How well do first-principles methods describe MnAu2(CN)8·8H2O (P-1)?

Volume
- calculated, r2SCAN+rVV10: 12.04 Å³/atom
- experiment: 12.89 Å³/atom (293 K, diffraction)